Simulation summary

1. tetragonal KRbRuSe2Cl4 (I-4m2, #119): MACE-MPA-0 (machine-learned potential) (remark: doubtful: it relaxed to a cell whose proportions differ from the given one's by over 8%; without LO-TO splitting) highest optical phonon frequency at Γ 280 1/cm
2. rhombohedral Li2TiCl6 (R-3, #148): SevenNet-l3i5+D3(BJ) (machine-learned potential) (remark: without LO-TO splitting) highest optical phonon frequency at Γ 377 1/cm
3. orthorhombic ordered Hf0.5Zr0.5TaSi (Fmm2, #42): PET-MAD-S 1.6 (machine-learned potential) (remark: without LO-TO splitting) highest optical phonon frequency at Γ 375 1/cm
4. MgGeP2 (P-4m2), -0.5% uniaxial strain along [100]: PBEsol (remark: without LO-TO splitting) highest optical phonon frequency at Γ 388 1/cm
5. Hf4Zr (I4/m): HISS (remark: without LO-TO splitting) highest optical phonon frequency at Γ 160 1/cm
6. tetragonal Sr3Al (P4/mmm, #123): PBEsol (remark: without LO-TO splitting) highest optical phonon frequency at Γ 182 1/cm
7. rhombohedral As2SSe2 (R-3m, #166), biaxial ε∥ = +3%, (0001) plane: r²SCAN+D3(BJ) (remark: without LO-TO splitting) highest optical phonon frequency at Γ 254 1/cm
8. WC-type NbN, shear strain of +1.2% between the [11-20] and [0001] directions: r2SCAN (remark: without LO-TO splitting) highest optical phonon frequency at Γ 543 1/cm
9. fluorite CeO2: PBEsol (remark: without LO-TO splitting) highest optical phonon frequency at Γ 435 1/cm; vs lab value: highest zone-centre phonon 465 cm⁻¹ (fluorite)
10. AgInTe2 (I-42d), +2.25% uniaxial strain along [110]: PBEsol (remark: without LO-TO splitting) highest optical phonon frequency at Γ 163 1/cm; vs lab value: unstrained AgInTe2 (I-42d): highest zone-centre phonon 168 cm⁻¹ (far-infrared reflectivity)
11. rhombohedral Pd2CuSn4 (R-3m, #166): MACE-MPA-0 (machine-learned potential) (remark: without LO-TO splitting) highest optical phonon frequency at Γ 191 1/cm
12. CdMg2S2Se (R3m), at 2 GPa: r2SCAN (remark: without LO-TO splitting) highest optical phonon frequency at Γ 358 1/cm
13. Co3NiRu4 (Im-3m): HSEsol (remark: doubtful; without LO-TO splitting) highest optical phonon frequency at Γ 288 1/cm
14. Sc3In2YN6 (P2/m): PBEsol (remark: without LO-TO splitting) highest optical phonon frequency at Γ 632 1/cm
15. rhombohedral ordered ReSTe0.75Se0.25 (R3m, #160): r2SCAN (remark: without LO-TO splitting) highest optical phonon frequency at Γ 458 1/cm
16. ZrWGeS6 (P3m1): r²SCAN+rVV10 (remark: without LO-TO splitting) highest optical phonon frequency at Γ 400 1/cm
17. cubic Zn6TiO8 (Fm-3m, #225): optPBE-vdW (remark: without LO-TO splitting) highest optical phonon frequency at Γ 593 1/cm
18. 1T-HfTe2 (P-3m1, #164): HSE06+D3(BJ) (remark: without LO-TO splitting) highest optical phonon frequency at Γ 199 1/cm
19. rhombohedral CsLuSSe (R3m, #160): r2SCAN (remark: without LO-TO splitting) highest optical phonon frequency at Γ 249 1/cm
20. trigonal VTaP2 (P-3m1, #164): PET-OMat-S (machine-learned potential) (remark: without LO-TO splitting) highest optical phonon frequency at Γ 469 1/cm
21. 3R-MoSe2 (R3m, #160), uniaxial strain ∥ [11-20]: -0.75%: GFN1-xTB (tight binding) (remark: without LO-TO splitting) highest optical phonon frequency at Γ 291 1/cm; vs lab value: MoSe2 (monolayer, P63/mmc): highest zone-centre phonon 355.1 cm⁻¹ (monolayer, 4 K, near-resonant Raman)
22. K2CdSnS4 (C2): HSE06 (remark: without LO-TO splitting) highest optical phonon frequency at Γ 357 1/cm
23. rhombohedral InGeTe2 (R-3m, #166), uniaxial strain ∥ [1-100]: +1%: r2SCAN (remark: without LO-TO splitting) highest optical phonon frequency at Γ 144 1/cm
24. CoCu2In2 (P3m1), at 8 GPa: r2SCAN (remark: doubtful; without LO-TO splitting) highest optical phonon frequency at Γ 239 1/cm